Calculated properties

When Ag<sub>2</sub>InSb (space group Pmma) is calculated with DFT (LDA), the density of states within about 0.2 eV of the Fermi level is 0.351 states/eV per atom.

When K<sub>2</sub>As<sub>2</sub>SnS<sub>6</sub> (space group P-3) (uniaxially strained by +1.5% along [11-20]) is calculated with GW (G₀W₀@PBE), the computed smallest direct gap is 2.578 eV.

We ran DFT-PBEsol on alpha-elemental boron (space group R-3m) (uniaxially strained by +1.5% along [1-100]) and found that its energy relative to the unstrained cell is 2.103 meV/atom and its uniaxial stress, positive in tension is 6.393 GPa.

When CdCo3O4 (space group Cm) is calculated with PET-OMat-S (machine-learned potential) (remark: not the ground state; without LO-TO splitting), the top optical phonon is 501 cm⁻¹.

When fluorite-type cobalt disilicide ((001) plane strained biaxially by +1.2%) is calculated with PW91 (remark: doubtful), the mean in-plane stress, positive in tension is 2.179 GPa.

When Li<sub>2</sub>TaNbO<sub>6</sub> (space group R-3) ((0001) plane strained biaxially by +1.5%) is calculated with MACE-MPA-0 (machine-learned potential), the lowest optical phonon at the zone centre (negative if imaginary) is -123.0 cm⁻¹.

We ran DFT-PBEsol on Cu2InGaO4 (space group P-3m1) and found that its energy of formation is -1.20 eV per atom.

When W<sub>3</sub>MoS<sub>4</sub>Te<sub>4</sub> (space group Pm) (+3% strain along [010], no Poisson relaxation) is calculated with DFT-PBEsol, the density of states within about 0.4 eV of the Fermi level is 0.321 states/eV per atom.

We ran DFT-PBEsol on SnGeSi<sub>2</sub>O<sub>8</sub> (space group Immm) (uniaxially strained by -1% along [100]) and found that its volume is 9.3 Å³ per atom.

We ran DFT-PBEsol on Ag<sub>6</sub>AsPO<sub>8</sub> (space group P23) (at 16 GPa) and found that its lattice constant a is 5.803 Å, its density is 7.488 g/cm³, its mean distance to the nearest neighbour is 1.845 Å, its shortest distance from P to its first shell of neighbours is 1.546 Å, its longest distance from P to its first shell of neighbours is 1.546 Å and its change in volume is -11.52 %.

We ran DFT-PBEsol on HfTi<sub>2</sub>VO<sub>8</sub> (space group P-4m2) ((001) plane strained biaxially by +3.6%) and found that its net moment is 0.08 μB per atom.

We ran DFT-PBEsol on MgZnO<sub>2</sub> (space group P3m1) and found that its elastic constant C33 is 169.5 GPa, its elastic constant C44 is 43.11 GPa, its Poisson's ratio (Hill average) is 0.352, its longitudinal speed of sound in a polycrystal is 6.635 km/s, its transverse speed of sound in a polycrystal is 3.167 km/s and its elastic Debye temperature is 465.4 K.

When Pb<sub>3</sub>ZrNb<sub>2</sub>O<sub>9</sub> (space group Cmmm) ((001) plane strained biaxially by +2.4%) is calculated with DFT-r2SCAN, the lattice constant a is 5.947 Å, the lattice constant b is 17.72 Å, the lattice constant c is 4.033 Å, the density is 8.149 g/cm³, the mean distance to the nearest neighbour is 2.214 Å and the shortest distance from Zr to its first shell of neighbours is 2.016 Å.

We ran SevenNet-l3i5 (machine-learned potential) on a two-dimensional crystal of Sb<sub>2</sub>SeTe<sub>2</sub> and found that its mean in-plane Young's modulus of the sheet is 37.91 N/m.

When MgPbO<sub>2</sub> (space group Amm2) ((010) plane strained biaxially by -1.5%) is calculated with DFT-PBEsol, the mean electron mass is 0.40 electron masses.

When RuNbO4 (space group Cmmm) (+0.75% shear strain between [100] and [010]) is calculated with DFT-PBE, the density of states within about 0.2 eV of the Fermi level is 0.569 states/eV per atom, the spin polarisation near the Fermi level is -45.12 %, the largest spin moment on one atom is 0.802 μB, the energy relative to the unstrained cell is 0.050 meV/atom and the shear stress is 0.193 GPa.

When AuAlBr<sub>4</sub> (space group Cmmm) is calculated with PBE+D3(BJ), the volume is 27.4 Å³ per atom.

When Au2InSnSb2 (space group R3m) (+1.5% uniaxial strain along [0001]) is calculated with DFT (LDA), the density of states within about 0.2 eV of the Fermi level is 0.458 states/eV per atom.

We ran DFT-PBE on La2WO6 (space group I-42m) (+1% biaxial strain in the (001) plane) and found that its volume is 17.0 Å³ per atom. Experiment gives unstrained La2WO6 (Pmn21) a volume of 15.04 Å³/atom (298 K, diffraction).

We ran DFT-PBE on Cd2Sn2S3Te (space group Pmmm) (at 1 GPa) and found that its lattice constant a is 4.061 Å, its lattice constant b is 5.913 Å, its lattice constant c is 8.125 Å, its density is 5.840 g/cm³, its mean distance to the nearest neighbour is 2.836 Å and its shortest distance from Te to its first shell of neighbours is 2.957 Å.

We ran MACE-MPA-0 (machine-learned potential) on EuTlSSe (space group R3m) and found that its shear modulus (Hill average) is 13.51 GPa, its Young's modulus (Hill average) is 35.29 GPa, its elastic constant C11 is 56.55 GPa, its elastic constant C12 is 22.56 GPa, its elastic constant C13 is 23.68 GPa and its elastic constant C33 is 31.76 GPa.

When AgCuAl (space group R3m) is calculated with PET-OMAD-S (machine-learned potential), the shear modulus (Hill average) is 43.72 GPa, the Young's modulus (Hill average) is 116.3 GPa, the elastic constant C11 is 167.5 GPa, the elastic constant C12 is 86.00 GPa, the elastic constant C13 is 82.74 GPa and the elastic constant C33 is 193.9 GPa.

We ran MACE-MPA-0 (machine-learned potential) on Fe3Co2Pt (space group P4/mmm) (-1.5% biaxial strain in the (001) plane) and found that its volume is 12.5 Å³ per atom.

We ran DFT-PBEsol on NaH<sub>2</sub>OCl (space group Cmcm) and found that its volume is 13.7 Å³ per atom.

When In3Au5O4 (space group Cm) is calculated with DFT-PBEsol, the computed band gap is 0.00 eV.

We ran DFT (LDA) on GeSiO<sub>4</sub> (space group P2<sub>1</sub>) and found that its computed smallest direct gap is 3.873 eV.

When zincospiroffite (Zn<sub>2</sub>Te<sub>3</sub>O<sub>8</sub>) ((001)-plane biaxial strain: +3%, cell clamped out of plane) is calculated with DFT-PBEsol, the mean electron mass is 1.05 electron masses.

We ran MACE-MPA-0 (machine-learned potential) on CaF2-type nickel disilicide ((001) plane strained biaxially by +1.2%) and found that its volume is 13.6 Å³ per atom. Experimentally, unstrained NiSi2 (Fm-3m) has a volume of 13.17 Å³/atom (diffraction).

We ran DFT-PBEsol on B20 cobalt monosilicide (space group P2<sub>1</sub>3) ((001) plane strained biaxially by -3%) (remark: without LO-TO splitting) and found that its top optical phonon is 483 cm⁻¹. As measured, unstrained CoSi (P213) has a highest zone-centre phonon of 420 cm⁻¹ (single crystal, infrared reflectivity).

When AlBN<sub>2</sub> (space group P3m1) (uniaxially strained by +1.2% along [0001]) is calculated with DFT-PBE, the computed smallest direct gap is 4.895 eV.

When Cs<sub>2</sub>SnBrI<sub>5</sub> (space group I4mm) ((001)-plane biaxial strain: +2.4%, cell clamped out of plane) is calculated with DFT-PBEsol (remark: doubtful: the gap is so narrow that the bands may be inverted), the mean electron mass is 0.21 electron masses.

We ran revPBE+D3(BJ) on InAlP<sub>2</sub> (space group P-4m2) (uniaxially strained by +0.5% along [001]) and found that its volume is 22.3 Å³ per atom.